Computed values

ordered Sn0.5Ge0.5O2 in Cmmm, +4.5% strain applied along the [100] axis by PET-MAD-S 1.6 (machine-learned potential) -> mean atomic volume 11.0 Å3/atom
bcc cobalt by DFT (PBE) -> mean atomic volume 11.1 Å3/atom [expt.: Co (Fm-3m): volume = 11.17 Å³/atom (diffraction)]